| formula | symmetry | case | method | result | measured |
|---|---|---|---|---|---|
| Sc<sub>3</sub>NbO | Pm-3m | - | MS-PBEl | N(E) within ~0.4 eV of E<sub>F</sub> 1.099 states/eV per atom | - |
| In<sub>2</sub>Ga<sub>2</sub>S<sub>5</sub>Se | C2 | uniaxial [100] strain of -4.5% | DFT-PBEsol | mean atomic volume 20.2 A^3/atom | - |
| HfIn<sub>3</sub> | Fmmm | - | rev-vdW-DF2 | N(E) within ~0.4 eV of E<sub>F</sub> 0.373 states/eV per atom | - |
| K<sub>2</sub>Te (dipotassium telluride) | Fm-3m | uniaxial [001] strain of +3% | DFT-r2SCAN | mean atomic volume 46.3 A^3/atom | unstrained K2Te (Fm-3m): volume = 46.50 Å³/atom (diffraction) |
| Ba2MgSeO6 | Fm-3m | - | r2SCAN+D4 | mean atomic volume 12.5 A^3/atom | - |
| Ta<sub>2</sub>TiN<sub>3</sub> | Cm | - | DFT-HSE06 | mean atomic volume 10.3 A^3/atom | - |
| Hf<sub>2</sub>CSb | P6<sub>3</sub>/mmc | - | DFT-HSE06 | N(E) within ~0.2 eV of E<sub>F</sub> 0.377 states/eV per atom; Hill-averaged shear modulus G<sub>H</sub> 58.59 GPa; E<sub>VRH</sub> 156.3 GPa; C<sub>11</sub> 197.2 GPa; C<sub>12</sub> 152.4 GPa; C<sub>13</sub> 106.6 GPa | - |
| Zr3Mn2Pd | P4/mmm | - | BLYP | formation energy per atom -0.35 eV per atom | - |
| Fe6Co4NiPd | C2/m | - | DFT-PBEsol | mean atomic volume 11.4 A^3/atom | - |
| L21 HfNi<sub>2</sub>Al | - | - | HISS | N(E) within ~0.2 eV of E<sub>F</sub> 0.494 states/eV per atom; average electron speed at the Fermi level 5.047 10⁵ m/s | - |
| CdAs2 | I4122 | - | SCAN | calculated band gap 0.52 eV | band gap = 1.0 eV (tetragonal) |
| Hf2NbRh6Zn3 | Immm | -1.5% uniaxial strain along [010] | DFT (LDA) | calculated band gap 0.00 eV | - |